Computed values

compound, symmetry, system, method, remark, maximum site-projected spin moment [μ_B], experimental value
MnBi2Te4, P-1, -, r²SCAN, not the ground state, 4.553, "MnBi2Te4 (R-3m): ordered moment 4.04 μB (for Mn, 10 K, neutron powder diffraction)"
3R-MoS2, No. 160, "Ge substitutional on Mo, substituted fraction x = 1/16", DFT-LDA, -, 0.000, -
Ba2FeGe2O7, P-421m, -, vdW-DF-cx, -, 3.576, -
triclinic PbBi3Fe3TiO12, No. 1, -, GGA-PBEsol, not the ground state, 3.669, -
orthorhombic NaCuF3, No. 62, "(001)-oriented surface, 8.1 Å slab", SOGGA, -, 0.278, -
tetragonal V2Pt9Au, No. 123, "Ni substitutional on Pt (site 4 of 4), substituted fraction x = 1/18", r²SCAN+rVV10, -, 1.365, -
orthorhombic Cs2AuBi, No. 63, "neutral missing Bi atom, 32-atom simulation cell", r²SCAN, -, 0.039, -
cubic CmO2, No. 225, -, LDA+U, -, 6.061, -
orthorhombic Sr2OBr2, No. 72, "P substitutional on O, substituted fraction x = 1/6", r²SCAN, "doubtful: differences from other cells or methods may come from unequal k-meshes, smearings or other settings", 0.639, -
monoclinic Co2Pt5Ni5, No. 12, "Ag substitutional on Pt (next to 8 Ni and 4 Pt), substituted fraction x = 1/15", HSEsol, -, 2.315, -
Cu4As4ClF19, P1, -, r²SCAN+D3(BJ), not the ground state, 0.788, -
RbTiSe2, -, "(001)-cut slab, thickness ≈ 8 Å, indices referred to the ordered cell, Te substituted for the outermost Se", GGA-PBEsol, -, 0.822, -
CsSrBi, P4/nmm, "In substituting for Sr, 1 in 8", RS-DDH, -, 0.069, -
cubic Fr2AgSbCl6, No. 225, "neutral H at an interstitial site, 30-atom simulation cell", TM, "doubtful: differences from other cells or methods may come from unequal k-meshes, smearings or other settings", 0.366, -
monoclinic Fe3Pt4Ni2, No. 12, "(100)-oriented surface, 7.8 Å slab", HSE, doubtful: the result may have an error that comes from the set-up or the analysis, 3.540, -
VMn2Se3, Pm, -, BEEF-vdW, -, 3.455, -
hexagonal NpCl3, No. 176, "(0001)-oriented surface, 4.2 Å slab", GGA-PBEsol, -, 3.618, -
Cs2Cu3HfF12, R-3m, "neutral Cu interstitial, 36-atom cell", r²SCAN, not the ground state, 0.723, -
monoclinic CaV2O5, No. 11, -, OFR2, -, 0.941, -
PbSb2O6-type MnSb2O6, -, -, AM05, -, 4.232, "MnSb2O6 (trigonal chiral P321): ordered moment 4.6 μB (for Mn, 2.6 K, neutron powder diffraction)"
orthorhombic CsGdZnTe3, No. 63, -, r²SCAN, -, 7.045, -
monoclinic LaNiO3, No. 15, "(010)-oriented surface, 10.9 Å slab", HISS, -, 1.188, -
W2MoCrN4, P-62m, -, HSE, doubtful, 2.306, -
rhombohedral GdTlSe2, No. 166, -, PBEsol+U, -, 6.877, -
rhombohedral RbRuF6, No. 166, -, HSE, -, 1.897, -
CrTiCN, P-1, "neutral C-on-N antisite, 32-atom cell", r²SCAN, "doubtful: the cells may differ in a second way, such as a distortion that only some of them made, so their differences needn't come from the stated change", 2.393, -
triclinic Cu10In5B5AsS19, No. 1, -, r²SCAN+rVV10, -, 0.146, -
ilmenite-type CuVO3, R-3, "Sb substituting for Cu, 1 in 8", r²SCAN, doubtful: two programs disagree under PBEsol, 1.118, -
rhombohedral SnSb2Te4, No. 166, "Ti substitutional on Sn, substituted fraction x = 1/4", r²SCAN+rVV10, -, 1.477, -
TiVO4, C2/m, "(001) surface, 12.3 Å film", GGA-PBEsol, -, 0.927, -
orthorhombic MgNiO2, No. 47, -, GGA-PBEsol, -, 1.288, -
cubic Gd3Cu3Sb4, No. 220, -, r²SCAN, -, 7.063, -